| Formula | Space group | System | Method | V/N [Å^3/atom] | expt. |
|---|---|---|---|---|---|
| MgCuAl | Cmcm | - | r²SCAN | 16.2 | - |
| SrAgZnGa | R3m | - | WC | 23.0 | - |
| Cu2GeS3 | Imm2, orthorhombic | - | HSE06 | 18.6 | - |
| Sr3Ba3S2Se4 | C2, monoclinic | - | LDA | 30.4 | - |
| Cs2KBP2 | I4/mmm, tetragonal | - | GGA-PBEsol | 37.7 | - |
| ordered HgS0.75Se0.25 | R3m, rhombohedral | - | PET-OMAD-S (machine-learned potential) | 26.2 | - |
| Ni3B | R-3c, rhombohedral | - | HSE06 | 9.8 | Ni3B (Pnma): volume 9.48 Å³/atom (293 K, diffraction) |
| SnPb2Se3 | Pmmn, orthorhombic | - | r²SCAN | 29.0 | - |
| SrGe2Te3 | P-3m1 | - | r²SCAN | 30.4 | - |
| Ag3Cd2BiO6 | C2/m | -1% biaxial strain in the (010) plane | MACE-MPA-0 (machine-learned potential) | 16.5 | - |
| AlBa2AsO6 | Fm-3m, cubic | - | r²SCAN | 11.8 | - |
| AlB2 | P6/mmm, hexagonal | - | r²SCAN | 8.5 | - |
| ZrLi4S4 | I-42m, tetragonal | - | SCAN+rVV10 | 21.5 | - |
| MoTi2Zr | P4/mmm, tetragonal | - | LDA | 16.8 | - |
| Mn2YGeSi | I4mm, tetragonal | - | rMS-RPBEl | 16.2 | - |
| ZnCa3RbPAs2 | Pmm2, orthorhombic | - | mBEEF | 31.8 | - |